When Al2MgO4 (Fd-3m) is measured, the electronic permittivity is 2.77 (300 K, infrared reflectance). When Al2MgO4 (spinel, Fd-3m) is measured, the refractive index is 1.719 (at 589 nm, natural mineral). At the r²SCAN+D3(BJ)-ATM level, Al2MgO4 (space group R3m, rhombohedral) shows an average high-frequency dielectric constant of 2.951, a zero-frequency electronic refractive index (directional average) of 1.718 and a double refraction (ne − no) of -0.004.

According to DFT-PBEsol, AlAs2Ga2P (space group Imm2, orthorhombic) (remark: doubtful) has an average high-frequency dielectric constant of 11.53 and a zero-frequency electronic refractive index (directional average) of 3.396.

According to DFT-PBEsol, Y3AlInN5 (space group Imm2) (remark: doubtful) has an average high-frequency dielectric constant of 9.642 and a zero-frequency electronic refractive index (directional average) of 3.105.

In the lab, BrNa (Fm-3m) shows an electronic permittivity of 2.59 and a refractive index of 1.62 (rocksalt, single crystal). According to DFT-PBEsol, B1 BrNa has an average high-frequency dielectric constant of 2.935, a zero-frequency electronic refractive index (directional average) of 1.713 and a double refraction (ne − no) of 0.000.

According to DFT-PBEsol, HfO8SnZr2 (space group P-42m, tetragonal) has an average high-frequency dielectric constant of 5.378, a zero-frequency electronic refractive index (directional average) of 2.319 and a double refraction (ne − no) of -0.005.

At the DFT-PBEsol level, Sr2SbBr (space group R-3m) (remark: doubtful) shows an average high-frequency dielectric constant of 6.991 and a zero-frequency electronic refractive index (directional average) of 2.644.

According to DFT-PBEsol, GeMoO8Y2 (space group I-4, tetragonal) has an average high-frequency dielectric constant of 4.830 and a zero-frequency electronic refractive index (directional average) of 2.198.

According to DFT-r2SCAN, Al3N8Sc5 (space group Pmmm, orthorhombic) (remark: doubtful) has an average high-frequency dielectric constant of 8.008 and a zero-frequency electronic refractive index (directional average) of 2.830.

At the DFT-PBEsol level, Hg2Mg2SSe3 (space group Pm, monoclinic) (remark: doubtful) shows an average high-frequency dielectric constant of 8.149 and a zero-frequency electronic refractive index (directional average) of 2.855.

At the DFT-PBEsol level, Ca4CdN4Zn (space group Cmmm, orthorhombic) (remark: doubtful) shows an average high-frequency dielectric constant of 6.986 and a zero-frequency electronic refractive index (directional average) of 2.643.

At the DFT-PBEsol level, AsCaO8PSr2 (space group R3m, rhombohedral) shows an average high-frequency dielectric constant of 3.348, a zero-frequency electronic refractive index (directional average) of 1.830 and a double refraction (ne − no) of 0.016.

According to DFT-PBEsol, Al2N4SnZn (space group Pm, monoclinic) (remark: doubtful) has an average high-frequency dielectric constant of 6.243 and a zero-frequency electronic refractive index (directional average) of 2.499.

According to DFT-PBEsol, O6Ta2Zn (space group P42/mnm, tetragonal) has an average high-frequency dielectric constant of 5.650 and a zero-frequency electronic refractive index (directional average) of 2.377.

At the DFT-PBEsol level, AgCuNaPS4 (space group I-4, tetragonal) shows an average high-frequency dielectric constant of 6.808 and a zero-frequency electronic refractive index (directional average) of 2.609.

According to DFT-PBEsol, I4Na2Pb (space group Cmmm, orthorhombic) has an average high-frequency dielectric constant of 4.425 and a zero-frequency electronic refractive index (directional average) of 2.103.

At the DFT-PBEsol level, Ca2O6PdPt (space group P312, trigonal) shows an average high-frequency dielectric constant of 5.302 and a zero-frequency electronic refractive index (directional average) of 2.303.